Simulation summary

CoCuAl (Pm) was studied in EAM (force field), where its V/N equals 13.5 Å3/atom.

orthorhombic HfSn2SiO8 (Cmm2) (ε_[010] = -1.5%, uniaxial) was studied in HSE06@PBE, where its computed VBM–CBM gap equals 3.86 eV.

Within GGA-PBE, rock-salt TaN (remark: without LO-TO splitting) is found to have a highest phonon wavenumber at q = 0 (without LO–TO splitting) of 380 cm⁻¹.

tetragonal ordered Mg0.6Zn0.4O (I4/mmm) (pressurized to 20 GPa) was studied in PBE+D3, where its V/N equals 8.7 Å3/atom.

Within PBE+U, orthorhombic Gd3Pd2Ni11B2 (Cmmm) is found to have a largest single-site spin moment (m_max) of 6.920 μ_B.

Within LDA, rhombohedral CoNi (R-3m) is found to have a magnetic moment of 1.11 μB per atom. Measurements on Co0.5Ni0.5 (alloy, fcc, Fm-3m) find a saturation moment per atom of 1.173 μB (298 K).

rhombohedral IrCo3GeSi3 (R3) was studied in PET-OMat-S (machine-learned potential) (remark: without LO-TO splitting), where its highest phonon wavenumber at q = 0 (without LO–TO splitting) equals 393 cm⁻¹.

Within RPBE, tetragonal KLaSn2O6 (P4/mmm) (remark: doubtful: it includes the strain energy of another functional's geometry) is found to have a heat of formation of -1.90 eV/atom.

Within GGA-PBEsol, SrAl2ZrO6 (I-42m) is found to have an orientationally averaged effective hole mass (harmonic average) of 0.975 mₑ.

cubic FePd (Pm-3m) was studied in GGA-PBEsol (remark: not the ground state), where its largest single-site spin moment (m_max) equals 3.050 μ_B. As measured, FePd (P4/mmm) has an ordered moment of 2.9 μB (for Fe, neutron diffraction).

Within LDA, orthorhombic ordered Hf0.5Ti0.5O2 (P2_12_12) (+4.5% [100]/[010] shear strain) is found to have a computed lowest direct bandgap of 2.692 eV.

Al2PAs (P3m1) was studied in GFN1-xTB (tight binding), where its Hill-averaged shear modulus GH equals 32.96 GPa, its Hill Young's modulus EH equals 85.18 GPa, its C11 equals 116.7 GPa, its C12 equals 51.65 GPa, its C13 equals 35.40 GPa and its C33 equals 137.2 GPa.

Within MS2, an atomically thin sheet of WS2 is found to have an effective mass of electrons of 0.31 mₑ.

Within GGA-PBEsol, trigonal NiCuMg (P3m1) (keeping the NiCuIn lattice) is found to have a computed VBM–CBM gap of 0.00 eV.

monoclinic ScAlGa2O6 (Cm) was studied in MACE-MPA-0 (machine-learned potential), where its Hill-averaged shear modulus GH equals 36.01 GPa, its Hill Young's modulus EH equals 99.27 GPa, its Poisson's ratio (Hill) equals 0.379, its vL (polycrystal) equals 6.216 km/s, its polycrystalline transverse sound velocity equals 2.749 km/s and its ΘD (elastic) equals 419.0 K.

Within PET-OMAD-S (machine-learned potential), In2Ga3AlAs6 (P1) (-1.2% biaxial strain in the (001) plane) is found to have a V/N of 24.0 Å3/atom.

tetragonal ZrNbO4 (P-4m2) (+1.5% (001) biaxial strain) was studied in optB88-vdW (remark: doubtful: the average over energy may be far from the value at the Fermi level itself, and can even change the other way), where its DOS within ~0.2 eV of EF equals 0.667 states/eV per atom.

NbTi2ReS8 (P3m1) (on the lattice of NbW2ReS8) was studied in PBE+D3(BJ) (remark: doubtful), where its largest single-site spin moment (m_max) equals 0.383 μ_B.

Within GGA-PBEsol, tetragonal WAs (I4_1md) is found to have a bulk modulus B of 222 GPa.

Within PET-OMat-S (machine-learned potential), cubic NaTl (Fd-3m) is found to have a heat of formation of -0.12 eV/atom. In experiments on NaTl (Fd-3m), the formation enthalpy is -37.6 kJ/mol (B32).

trigonal Bi3Sb3Te4Se2 (P3m1) was studied in GGA-PBE (remark: doubtful: the gap is so narrow that the bands may be inverted), where its effective mass of electrons equals 0.11 mₑ.

Within GGA-PBEsol, orthorhombic BaCaPI (Pmm2) is found to have a computed lowest direct bandgap of 0.992 eV.

WMoN2 (Cc) (+0.5% biaxial strain in the (010) plane) was studied in GGA-PBEsol, where its DOS within ~0.4 eV of EF equals 0.395 states/eV per atom, its energy relative to the unstrained structure equals 1.086 meV atom⁻¹ and its direction-averaged in-plane stress σip (positive for tension) equals 3.678 GPa.

VAl3 (I4/mmm) (on the lattice of TaAl3) was studied in GGA-PBEsol, where its mean nearest-neighbour distance equals 2.711 angstrom and its ⟨dNN⟩ (V site, 12-fold coordination) equals 2.813 angstrom.

Within r²SCAN, cubic ordered MgHf0.5Zr0.5O3 (Fm-3m) is found to have a V/N of 13.5 Å3/atom.

tetragonal ScAuTi2O6 (I-42m) was studied in optB88-vdW, where its computed VBM–CBM gap equals 0.70 eV.

tetragonal ordered Sn1.5Ge0.5C (I-4m2) (ε_[110] = -0.75%, uniaxial) was studied in GGA-PBEsol, where its computed VBM–CBM gap equals 0.00 eV.

Within LDA, polar orthorhombic ZrO2 (-0.5% (001) biaxial strain) is found to have a computed lowest direct bandgap of 3.907 eV. In experiments on unstrained ZrO2 (monoclinic, P21/c), the smallest direct gap is 5.3 eV (electron energy loss spectroscopy).

hcp Ni (P63/mmc) was studied in GGA-PBEsol, where its theoretical density equals 9.378 g/cm3, its mean nearest-neighbour distance equals 2.443 angstrom, its unit-cell edge length a equals 2.443 angstrom, its length of lattice vector c equals 4.020 angstrom and its ⟨dNN⟩ (Ni site, 12-fold coordination) equals 2.450 angstrom. When it is measured, a = 2.5, c = 4.09 Å (hexagonal, condensed from nickel vapour). When Ni (Fm-3m) is measured, the density is 8.902 g/cm³ (at STP).

trigonal MgCdHgTe3 (P3m1) was studied in r2SCAN+rVV10, where its C33 equals 65.27 GPa, its C44 equals 11.58 GPa, its Poisson's ratio (Hill) equals 0.353, its vL (polycrystal) equals 3.194 km/s, its polycrystalline transverse sound velocity equals 1.521 km/s and its ΘD (elastic) equals 156.7 K.

ZnNi3O4 (R-3m) was studied in mBJ, where its orientationally averaged effective hole mass (harmonic average) equals 1.047 mₑ and its largest single-site spin moment (m_max) equals 1.726 μ_B.

Within MEAM (force field), orthorhombic MgAl3 (Cmmm) (-3% (001) biaxial strain) is found to have an energy relative to the unstrained structure of 10.08 meV atom⁻¹ and a direction-averaged in-plane stress σip (positive for tension) of -2.944 GPa.